First-principles data

ordered TiS₀.₅Se₁.₅ [P-3m1, no. 164] by r²SCAN+rVV10 -> volume 21.4 Å³ per atom
MgSiP₂ [Cm, no. 8] by DFT-PBEsol -> volume 20.8 Å³ per atom [expt.: MgSiP2 (I-42d): volume = 20.65 Å³/atom (diffraction)]
Ba2SrMgO [P4/mmm] by vdW-DF -> volume 34.2 Å³ per atom
Al₃Ag₄ [Immm, no. 71], biaxial ε∥ = -1%, (001) plane by BEEF-vdW -> volume 17.1 Å³ per atom
hexagonal FeGe [P6/mmm], +3% biaxial strain in the (10-10) plane by MACE-MPA-0 (machine-learned potential) -> volume 14.8 Å³ per atom [expt.: unstrained FeGe (P213): volume = 12.89 Å³/atom (diffraction)]
MoVSe4 [P-6m2] by DFT (LDA) (remark: doubtful) -> volume 18.8 Å³ per atom
Sr₆S₅Se [C2/m, no. 12] by PET-OMAD-S (machine-learned potential) -> volume 27.1 Å³ per atom
SnInAlSrO₆ [R3, no. 146], biaxial ε∥ = -1%, (11-20) plane by DFT-PBEsol -> volume 14.2 Å³ per atom
GeSe [P-1, no. 2] by r²SCAN+D3(BJ) -> volume 27.7 Å³ per atom [expt.: GeSe (Pnma): volume = 22.57 Å³/atom (diffraction)]
ordered In₀.₂₅Ga₀.₇₅N [Pmm2, no. 25] by DFT-PBEsol -> volume 12.3 Å³ per atom
NBrCl [P-1, no. 2], biaxial ε∥ = +0.8%, (100) plane by r²SCAN+D3(BJ) -> volume 27.5 Å³ per atom
SnHf₂S₆ [P-3m1, no. 164], under 1 GPa by SCAN+rVV10 -> volume 21.8 Å³ per atom
NaO3 [P21] by optB88-vdW -> volume 13.4 Å³ per atom [expt.: NaO3 (Imm2): volume = 13.33 Å³/atom (diffraction)]
Bi₂HgCdAs₂ [Pm, no. 6] by rMS-RPBEl -> volume 27.0 Å³ per atom
chalcopyrite InAuS₂ by DFT-HSE06 -> volume 24.2 Å³ per atom
Cr₆N [P-31m, no. 162] by BLYP -> volume 11.3 Å³ per atom